Q: What does DFT-r2SCAN give for Ag3Hg2F7 (I4/mmm, No. 139) (at 16 GPa)?
A: The lattice constant a is 4.157 Å, the lattice constant c is 18.30 Å, the density is 9.008 g/cm³, the mean distance to the nearest neighbour is 2.180 Å and the mean distance from the Hg site to its 6 nearest neighbours is 2.222 Å.

Q: What does DFT-PBEsol give for FeCoPt6Ni6 (Cm, No. 8)?
A: The density of states within about 0.4 eV of the Fermi level is 1.242 states/eV per atom, the spin polarisation near the Fermi level is -51.35 % and the largest spin moment on one atom is 2.917 μB.

As measured, GdCo2Ge2 (I4/mmm) has a = 3.996, c = 10.096 Å (CeAl2Ga2 type).
Task: estimate the DFT-PBEsol result for GdCo2Ge2 (I4/mmm, No. 139).
Answer: lattice constant a 3.909 Å, lattice constant c 10.08 Å, density 9.060 g/cm³, mean distance to the nearest neighbour 2.457 Å, shortest distance from Gd to its first shell of neighbours 3.052 Å and longest distance from Gd to its first shell of neighbours 3.190 Å

Task: estimate the MEAM (force field) result for MnFe3 (Pmma, No. 51) (+4.5% [100] uniaxial strain).
Answer: energy relative to the unstrained cell 14.60 meV/atom and uniaxial stress, positive in tension 8.654 GPa

Task: estimate the DFT-PBEsol result for CdZn6Se7 (R3m).
Answer: elastic constant C13 38.85 GPa, elastic constant C33 114.5 GPa, elastic constant C44 22.26 GPa, Poisson's ratio (Hill average) 0.318, longitudinal speed of sound in a polycrystal 4.229 km/s and transverse speed of sound in a polycrystal 2.186 km/s

Task: estimate the PET-OMat-S (machine-learned potential) result for ScTiCu (P4/nmm).
Answer: bulk modulus 91 GPa

Q: What does DFT-r2SCAN give for Ir5Pt (P4/mmm, No. 123)?
A: The volume is 14.5 Å³/atom.

As measured, GeSe (Pnma) has a bulk modulus of 37.9 GPa.
Q: What does BEEF-vdW give for γ-GeSe (P63mc) (remark: doubtful: it relaxed to a cell whose proportions differ from the given one's by over 8%)?
A: The bulk modulus is 20 GPa.

Measurements on unstrained VCo3 (P6/mmm) find a volume of 11.21 Å³/atom (diffraction).
Q: What does r2SCAN+rVV10 give for VCo3 (P63/mmc) (-3% biaxial strain in the (10-10) plane)?
A: The volume is 10.0 Å³/atom.

Q: What does r2SCAN+rVV10 give for Mn4NiC2As (P-6m2, No. 187)?
A: The density of states within about 0.2 eV of the Fermi level is 0.513 states/eV per atom, the spin polarisation near the Fermi level is -39.33 % and the largest spin moment on one atom is 2.710 μB.

Q: What does DFT-r2SCAN give for HfSn2PtS8 (P3m1) (+3.6% biaxial strain in the (0001) plane)?
A: The median energy of the optical transitions is 4.444 eV.

Task: estimate the r2SCAN+SOC result for Mg2Cu2BiSb (P-4m2, No. 115).
Answer: density of states within about 0.4 eV of the Fermi level 0.131 states/eV per atom

Q: What does PET-OMat-S (machine-learned potential) give for Zr2IrNi3Si4 (P-4m2) (+1% biaxial strain in the (001) plane)?
A: The volume is 14.3 Å³/atom.

Q: What does vdW-DF-cx give for Ca6SO2I6 (P-31m, No. 162)?
A: The mean electron effective mass is 0.70 m_e.

Task: estimate the SCAN+rVV10 result for HfV2SnS8 (P2/m, No. 10) (ferromagnetic (001) planes stacked antiferromagnetically).
Answer: calculated band gap 0.00 eV

Q: What does DFT-r2SCAN give for Zn3SeTe2 (C222) (-1.5% biaxial strain in the (001) plane)?
A: The volume is 23.7 Å³/atom.

Q: What does DFT-PBEsol give for ScAuGa (P-6m2, No. 187)?
A: The density is 9.637 g/cm³, the mean distance to the nearest neighbour is 2.669 Å, the lattice constant a is 4.373 Å, the lattice constant c is 6.484 Å and the mean distance from the Sc site to its 14 nearest neighbours is 3.038 Å.

Task: estimate the DFT-HSE06 result for Mg8Ag6AlSn (I4/mmm, No. 139).
Answer: formation energy -0.17 eV/atom

Task: estimate the BEEF-vdW result for AcMnTeO6 (P-31c, No. 163) (remark: doubtful: the average over energy may be far from the value at the Fermi level itself, and can even change the other way).
Answer: density of states within about 0.4 eV of the Fermi level 0.283 states/eV per atom

Q: What does DFT-r2SCAN give for TiNbZn4 (F-43m)?
A: The density of states within about 0.2 eV of the Fermi level is 1.012 states/eV per atom.

Task: estimate the PET-OMAD-S (machine-learned potential) result for Ag5Al2 (C2/c, No. 15).
Answer: bulk modulus 109 GPa

Q: What does DFT-PBEsol give for TaZrInAl (P4mm, No. 99)?
A: The calculated band gap is 0.00 eV.

Q: What does DFT-PBEsol give for TiCrIrZn (F-43m) (spins tetrahedral)?
A: The mean distance to the nearest neighbour is 2.616 Å.

Task: estimate the DFT-PBEsol result for V3Co (Pm-3n) (+3% uniaxial strain along [110]) (remark: doubtful: the average over energy may be far from the value at the Fermi level itself, and can even change the other way).
Answer: density of states within about 0.2 eV of the Fermi level 0.798 states/eV per atom